Calculated properties

Q: What does r2SCAN meta-GGA give for TiSi10P12 (P3m1)?
A: The V/N is 20.9 Å^3/atom.

Task: estimate the DFT (PBEsol) result for HfGe4O10 (C2/m).
Answer: V/N 10.6 Å^3/atom

Q: What does r²SCAN+rVV10 give for NaLa2Sb3SeI (C2/m)?
A: The V/N is 29.8 Å^3/atom.

Task: estimate the r²SCAN+rVV10 result for CsHf25C20Sb10 (C2/m).
Answer: V/N 18.4 Å^3/atom

Task: estimate the r²SCAN+rVV10 result for Se33S4 (C2).
Answer: V/N 27.2 Å^3/atom

Task: estimate the r2SCAN meta-GGA result for Pr7Hf3H3Se15 (P63/m).
Answer: V/N 22.8 Å^3/atom

Q: What does DFT (PBEsol) give for Pu4Tc7Ge6 (Im-3m)?
A: The V/N is 16.5 Å^3/atom.

Task: estimate the r²SCANh result for barium aluminum oxide (R-3m).
Answer: V/N 15.2 Å^3/atom
In experiments on BaAl2O4 (P6322), the volume is 14.88 Å³/atom (diffraction).